According to PBE, Pd5 Ti1 (F-43m) has an average volume per atom of 16.1 Å³/atom.

According to LDA, Cs2 F6 Ti1 (P-3m1) ([1-100] axis strained uniaxially by -2.4%) has an average volume per atom of 16.7 Å³/atom. As measured, unstrained Cs2 F6 Ti1 (P-3m1) has a volume of 18.59 Å³/atom (295 K, diffraction).

According to PBEsol, Cd2 S1 Te1 (P3m1) (P3m1-ordered, unlike-pair fraction 12%) has an average volume per atom of 29.4 Å³/atom.

At the PBE level, O6 Ti1 Zn2 Zr1 (R3) shows an average volume per atom of 11.4 Å³/atom.

According to r2SCAN, C1 Ge1 Pb2 (R3m) has an average volume per atom of 22.2 Å³/atom.

According to r2SCAN+SOC, tiemannite (HgSe) (under biaxial strain of +0.75% in the (001) plane) has an average volume per atom of 29.3 Å³/atom. Experiment gives unstrained HgSe (F-43m) a volume of 28.07 Å³/atom (diffraction).

At the MACE-MPA-0 (machine-learned potential) level, Si4 Ti1 W1 (Amm2) (remark: doubtful: it relaxed to a cell whose proportions differ from the given one's by over 8%) shows an average volume per atom of 13.8 Å³/atom.

At the MACE-MPA-0 (machine-learned potential) level, MgCdZn2O4 (P3m1) shows an average volume per atom of 13.4 Å³/atom.

According to GFN1-xTB (tight binding), Mo2 Nb1 S8 W1 (Pmm2) (at p = 3 GPa) has an average volume per atom of 16.3 Å³/atom.

At the PBEsol level, CoNiO2 (R-3m) (-0.75% uniaxial strain along [0001]) shows an average volume per atom of 8.8 Å³/atom.

At the rigid-ion Morse (force field) level, O2 Si1 (P1) shows an average volume per atom of 17.9 Å³/atom. As measured, it has a volume of 14.74 Å³/atom (diffraction).

At the PBEsol level, Cl2 H1 Mg1 Na1 (P2/m) shows an average volume per atom of 17.9 Å³/atom.

At the PET-MAD-S 1.6 (machine-learned potential) level, Hf1 O8 Ti1 Zr2 (Pm) ([001] axis strained uniaxially by -0.5%) shows an average volume per atom of 19.9 Å³/atom.

At the PBEsol level, TaWAl6 (C2/m) shows an average volume per atom of 15.2 Å³/atom.

At the PET-OMAD-S+D3(BJ) (machine-learned potential) level, Cd2 Te3 Zn1 (Imm2) shows an average volume per atom of 30.8 Å³/atom.

According to PET-OMat-S (machine-learned potential), Li2N2S3O3 (C2) has an average volume per atom of 14.8 Å³/atom.

At the PBE level, La2 P2 Te1 Zn1 (P-6m2) shows an average volume per atom of 33.6 Å³/atom.

At the PBE level, CrAu4 (I4/m) (-1% uniaxial strain along [100]) shows an average volume per atom of 17.4 Å³/atom.

According to EAM (force field), Al3 Cu2 (P-3m1) has an average volume per atom of 16.0 Å³/atom.

At the PBEsol+D3 level, Ge1 O4 Si1 (Cmmm) (at p = 3 GPa) shows an average volume per atom of 8.6 Å³/atom.

At the PBEsol level, rhombohedral Ba2BiTaO6 (under biaxial strain of +1.5% in the (10-10) plane) shows an average volume per atom of 15.8 Å³/atom.

According to LDA, As1 Br2 Cu1 I2 (P2/m) (at p = 1.5 GPa) has an average volume per atom of 25.2 Å³/atom.

At the MACE-MPA-0 (machine-learned potential) level, HfZrO4 (P-4m2) (-1.6% uniaxial strain along [110]) shows an average volume per atom of 11.4 Å³/atom.

According to PBE, Ga-jadeite (NaGaSi2O6) ([100] axis strained uniaxially by +1.5%) has an average volume per atom of 11.0 Å³/atom. As measured, unstrained NaGaSi2O6 (C2/c) has a volume of 10.44 Å³/atom (diffraction).

At the PBE level, Cs2 F12 Zn3 Zr1 (R-3m) shows an average volume per atom of 17.9 Å³/atom.

At the PBEsol level, Pd1 Pt1 Si2 (Pmc2_1) ([001] axis strained uniaxially by +1%) shows an average volume per atom of 14.8 Å³/atom.

According to PET-OMAD-S (machine-learned potential), C1 Ge2 Pb1 Si2 (Cm) has an average volume per atom of 19.3 Å³/atom.

According to LDA, Ge1 Si1 (Pmna) (under biaxial strain of -3% in the (001) plane) has an average volume per atom of 20.3 Å³/atom.

At the r2SCAN level, CsCl-type CaHg (Pm-3m) shows an average volume per atom of 26.8 Å³/atom.

At the PBE level, TaNbN2 (P-6m2) shows an average volume per atom of 10.9 Å³/atom.

According to MACE-MPA-0 (machine-learned potential), Ge1 Pd3 Pt3 Si2 (P-6) has an average volume per atom of 15.0 Å³/atom.

According to MACE-MPA-0 (machine-learned potential), Sc3AlO6 (R-3) has an average volume per atom of 11.1 Å³/atom.